Mo-Ni-Ag-Al compound Mo₃Ni₂AgAl₁₅ (Cm) by EAM (force field) (remark: doubtful: it relaxed to a cell whose proportions differ from the given one's by over 8%) -> volume 16.3 Å³ per atom
CsKCuBrCl₆ (I4̄m2) by MACE-MPA-0 (machine-learned potential) -> volume 32.1 Å³ per atom
neptunium palladium germanide NpPd₂Ge₂ (I4/mmm) by HISS (remark: doubtful: it relaxed to a cell whose proportions differ from the given one's by over 8%) -> volume 18.8 Å³ per atom
C₂HI₅ (Pnma), under an applied pressure of 1.5 GPa by PET-OMat-S+D3(BJ) (machine-learned potential) -> volume 27.8 Å³ per atom
BAl₆P₆Sb (R3m) by PET-OMAD-S (machine-learned potential) -> volume 20.2 Å³ per atom
cubic inverse perovskite Ca₃GeO, +3% equibiaxial strain in (001) by DFT-r2SCAN -> volume 22.0 Å³ per atom [experiment: unstrained Ca3GeO (Pm-3m): volume 21.14 Å³/atom (diffraction)]
magnesium beryllium zinc selenide MgBeZn₄Se₆ (P3m1) by SevenNet-0 (machine-learned potential) -> volume 23.1 Å³ per atom
La5CoPb3 (P63/mcm) by DFT-PBE -> volume 32.1 Å³ per atom